compound; symmetry; system; method; result; observed
Ba6In2O9; I4/m, tetragonal; -; r²SCAN; bulk modulus 57 GPa; -
Cs6Ag3Ta2SbTe12; Cc, monoclinic; neutral Ag-site vacancy (V(Ag)); r2SCAN+rVV10; change of the net moment by a vacancy 0.85 μB; -
Sc12ReCo2Si2Sb; Immm, orthorhombic; -; r²SCAN; mean energy of a set of vacancies 2.10 eV; -
Cu24AsSe6S5; P1, triclinic; -; GGA-PBEsol; net moment 0.0 μB/atom; -
Cs3TiMo2(SO4)6; P-1; -; r2SCAN+U; energy of formation -2.0 eV/atom; -
ReAu5Bi3Sb3As6; P-3, trigonal; -; r²SCAN; "density 10.42 g/cm³; energy above competing phases 122 meV/atom; cohesive energy 3.06 eV/atom; states at Fermi level 0.45 per eV per atom"; -
Gd2O3; Ia-3; site: Gd1; an estimate of Ce³⁺'s light (PBEsol ΔSCF and a learned potential's force constants, scaled to measurement); estimated energy of Ce³⁺'s 5d-4f emission 2.24 eV; -
Ag2ZnBe3Al2Te8; P1, triclinic; -; a search for surface states (r2SCAN+rVV10); "calculated reach of empty surface states into the gap 0.13 eV; calculated reach of filled surface states into the gap 0.00 eV; calculated part of the gap that surface states fill 0.13 eV"; -
La8Ta6WSiO32; P1; -; r2SCANh; net moment 0.0 μB/atom; -
CsTh2I5; P-1, triclinic; -; HSE; calculated least direct gap 0.64 eV; -
Co5Al4P2; P-3m1, trigonal; (0001) surface plane, slab: large; learned potential, on a structure that it relaxed and DFT didn't; "adsorption energy of COOH by a learned potential, on a structure that it relaxed and DFT didn't 0.23 eV; adsorption energy of HCOO by a learned potential, on a structure that it relaxed and DFT didn't -0.28 eV; adsorption energy of COOH less that of HCOO by a learned potential, on a structure that it relaxed and DFT didn't 0.52 eV"; -
Rh5In4Al; P2/m, monoclinic; -; r²SCAN; volume 16 Å³/atom; -
BaSe3; P-421m, tetragonal; -; r²SCAN; energy of formation -1.2 eV/atom; -
Tl2CaTe2; R-3m, rhombohedral; -; r2SCAN+rVV10; energy above competing phases 35 meV/atom; -
Sc4Hf4SnC6; P2/m, monoclinic; -; GGA-PBEsol; "density 7.73 g/cm³; energy above competing phases 81 meV/atom; states at Fermi level 0.24 per eV per atom"; -
Ag13Te; P3, trigonal; -; r2SCAN+rVV10; net moment 0.0 μB/atom; -
Hf2GeN4; Fd-3m, cubic; -; GGA-PBEsol; net moment 0.0 μB/atom; -
Zr6Hg6C5; P-3m1, trigonal; (0001) surface plane; r²SCAN; surface energy 0.3 J/m2; -
NaSrSnSe; F-43m, cubic; -; r²SCAN; bulk modulus 24 GPa; -
Er8AgAl7O24; P-1, triclinic; treated as non-magnetic; r2SCAN0; volume 10 Å³/atom; -
SrAl2ThO6; P4/mmm, tetragonal; -; r²SCAN; "shear modulus 143 GPa; Young's modulus 350 GPa"; -
SrAg4Bi3MnCr15O56; P1, triclinic; -; r²SCAN; energy of formation -1.6 eV/atom; -
K17Mg9CdOF35; I4mm, tetragonal; -; r2SCAN+rVV10; bulk modulus 56 GPa; -
ScPtAl; Pnma; -; r²SCAN; net moment 0.0 μB/atom; -
corundum-type Ti2O3; R-3c, rhombohedral; -; GGA-PBEsol; volume 10 Å³/atom; volume = 10.44 Å³/atom (diffraction)
Ba4GaON3; Pbca, orthorhombic; -; r²SCAN; "density 5.87 g/cm³; energy above competing phases 50 meV/atom; cohesive energy 4.24 eV/atom"; -
YSc5ZrC4Sb2HF; R3m, rhombohedral; -; r²SCAN; volume 16 Å³/atom; -
NaSi6N4; Cc, monoclinic; -; r²SCAN; bulk modulus 138 GPa; -
MgHgSi2N4; I-4, tetragonal; -; a fit to the RPA's screening (on r2SCAN's bands); inverse range of the screening 1.42 Å⁻¹; -
cubic spinel ZnIn2S4; -; -; r2SCAN+rVV10; energy of formation -0.8 eV/atom; -
K4Ta2Se9; Pc; -; SCAN; calculated least direct gap 2.02 eV; -
CaMgSe2; R-3m, rhombohedral; -; DD-RSH-CAM with spin-orbit coupling; calculated excess of the least direct gap over the band gap by DD-RSH-CAM 0.33 eV; -